Simulation summary

Formula, Symmetry, Case, Method, Remark, Result, experiment
N₂ScY, C2/m, -, PET-OMat-S (machine-learned potential), -, transverse elastic wave velocity in the polycrystal 4.988 km/s; Debye temperature from elastic wave velocities 694.0 K, -
F₈Mn₃Zn, P-42m, uniaxially strained by -1.2% along [001], PBEsol, -, lattice parameter a 5.186 Å; unit-cell edge length c 5.109 Å; density 4.619 g/cm3; average nearest-neighbor distance 2.049 Å; distance from manganese to the closest atom in its first coordination shell 2.113 Å; maximum distance from Mn to its first-shell neighbors 2.383 Å, -
Ti3Co3Ge2Si, P-6, "+2% biaxial strain in the (0001) plane, other dimensions held", revPBE, -, DOS within ~0.2 eV of E_F 0.858 states/eV per atom, -
CuNi₂Ti, Fm-3m, -, PBEsol, without LO-TO splitting, highest optical phonon frequency at Γ 266 cm⁻¹, -
3R-Se₂W, R3m, -, GFN1-xTB (tight binding), -, calculated smallest direct gap 2.031 eV, "Se2W (2H, P63/mmc): smallest direct gap 1.78 eV (single crystal, 117 K, A exciton series limit, n = 2 to 5, thickness above 200 nm, exciton absorption series)"
Ga2TeSe, P-3m1, -1.5% uniaxial strain along [1-100], MACE-MPA-0+D3(BJ) (machine-learned potential), -, lowest ω_opt(Γ) (< 0 if imaginary) 22.00 cm⁻¹, -
TiO2, P6222, +1.5% shear strain between [1-100] and [11-20], PBEsol, -, strain energy 0.258 meV per atom; shearing stress (τ) 0.290 GPa, -
MoSSe, P6₃mc, "(0001) biaxial strain, ε_∥ = +2.4%, ε_⊥ = 0", GFN1-xTB (tight binding), doubtful: it relaxed to a cell whose proportions differ from the given one's by over 8%; without LO-TO splitting, highest optical phonon frequency at Γ 354 cm⁻¹, "MoSSe (Janus 2H-type monolayer, P3m1): highest zone-centre phonon 441 cm⁻¹ (monolayer, 298 K, Raman)"